First-principles data

HSE06 predicts that rhombohedral Lu$_6$MoO$_{12}$ (-2% uniaxial strain parallel to [0001]) has a theoretical smallest direct gap of 3.445 eV.

PBEsol gives GaB4N3P2 (R3m) (remark: doubtful: the gap is so narrow that the bands may be crossed or inverted) a theoretical smallest direct gap of 0.605 eV.

r2SCAN+D3(BJ) gives tetrachloromethane (Fdd2) a theoretical smallest direct gap of 4.691 eV.

HSE06 gives SrSnS$_3$ (Cmcm) a theoretical smallest direct gap of 1.153 eV and a hole mass (harmonic mean over directions) of 0.621 m_e.

PBEsol+D3(BJ)+SOC predicts that krypton (Fm$\bar{3}$m) ((111)-plane biaxial strain: +3%, cell clamped out of plane) has a theoretical smallest direct gap of 6.961 eV. Measurements on unstrained Kr (solid, Fm-3m) find a band gap of 11.7 eV (from Wannier series limit, n=2 and 3 lines, optical exciton series).

r2SCAN gives KTaO3 (Pm-3m) (started as P4mm) a theoretical smallest direct gap of 3.238 eV. As measured, it has a smallest direct gap of 4.35 eV (single crystal, spectroscopic ellipsometry).

r2SCAN gives foordite tin niobate ((001)-plane biaxial strain: +4.5%, cell clamped out of plane) a theoretical smallest direct gap of 2.404 eV.

HSE06 gives magnesium metagermanate (R3) (-2.4% (0001) biaxial strain) a theoretical smallest direct gap of 4.929 eV, an energy relative to the unstrained cell of 16.88 meV/atom and a mean in-plane stress, positive in tension of -11.86 GPa. As measured, unstrained MgGeO3 (Pbca) has an optical gap of 5.68 eV (polycrystal, 295 K, diffuse reflectance).

HSE06 predicts that CaTiGe$_2$O$_7$ (C2) has a theoretical smallest direct gap of 5.027 eV.

B3PW91 gives MgAu$_2$F$_8$ (I422) a theoretical smallest direct gap of 4.075 eV and a median energy of the optical transitions of 10.37 eV.

revTPSS predicts that Cs4CdZnGe2 (C2/m) (on the lattice of Cs4CdZnPb2) has a theoretical smallest direct gap of 0.164 eV.

r2SCAN+rVV10 predicts that Pb4SnSe5 (R-3m) (at 3 GPa) has a theoretical smallest direct gap of 0.167 eV.

vdW-DF-cx gives elemental chlorine (Cmce) (under an applied pressure of 1.5 GPa) a theoretical smallest direct gap of 1.866 eV.

evGW0@PBEsol predicts that an isolated sheet of In$_2$Si$_2$P$_3$Br$_3$ has a theoretical smallest direct gap of 3.107 eV.

HSE06 predicts that HfZrSi$_4$C$_6$ (Cm) (-1% (001) biaxial strain) has a theoretical smallest direct gap of 1.217 eV, a hole mass (harmonic mean over directions) of 0.884 m_e, an energy relative to the unstrained cell of 2.081 meV/atom and a mean in-plane stress, positive in tension of -2.626 GPa.

WC predicts that Pb$_3$ZrTi$_2$O$_9$ (Pm) has a theoretical smallest direct gap of 2.281 eV.

HSE06 predicts that MgLi$_4$P$_2$ (P4$_2$/mnm) has a theoretical smallest direct gap of 0.786 eV.

MS2 predicts that BaPtTeO$_6$ (P312) has a theoretical smallest direct gap of 2.581 eV.

HSE06 gives β-HgS (F-43m) (-2.4% uniaxial strain along [111]) a theoretical smallest direct gap of 0.397 eV, an energy relative to the unstrained cell of 4.010 meV/atom and a uniaxial stress, positive in tension of -1.779 GPa. Measurements on HgS (F-43m) find an optical gap of 0.54 eV (film, absorption edge from transmission and reflection).

PBEsol gives NaHgF$_3$ (R3c) a theoretical smallest direct gap of 1.587 eV.

HSE06+D3 predicts that La2GeCl2 (R-3m) (+0.8% biaxial strain in the (0001) plane) has a theoretical smallest direct gap of 1.012 eV, a hole mass (harmonic mean over directions) of 0.734 m_e, an energy relative to the unstrained cell of 1.071 meV/atom and a mean in-plane stress, positive in tension of 0.730 GPa.

HSE06+D3 predicts that C$_4$H$_6$N$_4$O$_3$Se$_2$ (P$\bar{1}$) (under an applied pressure of 2 GPa) has a theoretical smallest direct gap of 4.096 eV.

r2SCANh+SOC predicts that Ag$_3$LaGa$_2$O$_6$ (C2/m) (+2% uniaxial strain parallel to [100]) has a theoretical smallest direct gap of 2.101 eV.

PBEsol predicts that Zn$_2$Sn$_2$P$_3$Sb (C2) has a theoretical smallest direct gap of 0.270 eV.